{"compound": "cubic perovskite ZrSrO3", "method": "DFT-PBEsol", "cell volume per atom [Å^3/atom]": 14.0, "measured": "ZrSrO3 (Pnma): volume = 13.79 Å³/atom (diffraction)"}
{"compound": "Zr2Ba3Te7", "space_group": "I4/mmm", "method": "SevenNet-l3i5 (machine-learned potential)", "cell volume per atom [Å^3/atom]": 37.3}
{"compound": "Hf2AgScO6", "space_group": "I-42m", "method": "DFT-PBEsol", "cell volume per atom [Å^3/atom]": 12.1}
{"compound": "HfZr", "space_group": "P-6m2", "system": "at 3 GPa", "method": "DFT-PBE", "cell volume per atom [Å^3/atom]": 22.3}
{"compound": "VTa3C4", "space_group": "P2_1/m", "method": "DFT-PBEsol", "cell volume per atom [Å^3/atom]": 10.5}
{"compound": "ZnSn4Se5", "space_group": "I4/mmm", "method": "BLYP", "cell volume per atom [Å^3/atom]": 29.5}
{"compound": "YScInN3", "space_group": "P-3m1", "system": "P-3m1 order with 0% unlike pairs", "method": "DFT-PBEsol", "cell volume per atom [Å^3/atom]": 12.6}
{"compound": "Fe3CsF10", "space_group": "Pma2", "method": "PBE+U", "cell volume per atom [Å^3/atom]": 14.0}
{"compound": "AgInO", "space_group": "P4/mmm", "method": "DFT-PBEsol", "cell volume per atom [Å^3/atom]": 17.0}
{"compound": "TiCaO3", "space_group": "P4mm", "method": "SCAN", "cell volume per atom [Å^3/atom]": 11.7, "measured": "TiCaO3 (Pnma): volume = 11.18 Å³/atom (diffraction)"}
{"compound": "ordered Hf0.25Ti0.75N", "space_group": "P4/mmm", "method": "SevenNet-0 (machine-learned potential)", "cell volume per atom [Å^3/atom]": 10.2}
{"compound": "Ba2GaTaO6", "space_group": "P4/mmm", "system": "+1.2% biaxial strain in the (100) plane", "method": "DFT-r2SCAN", "cell volume per atom [Å^3/atom]": 13.5}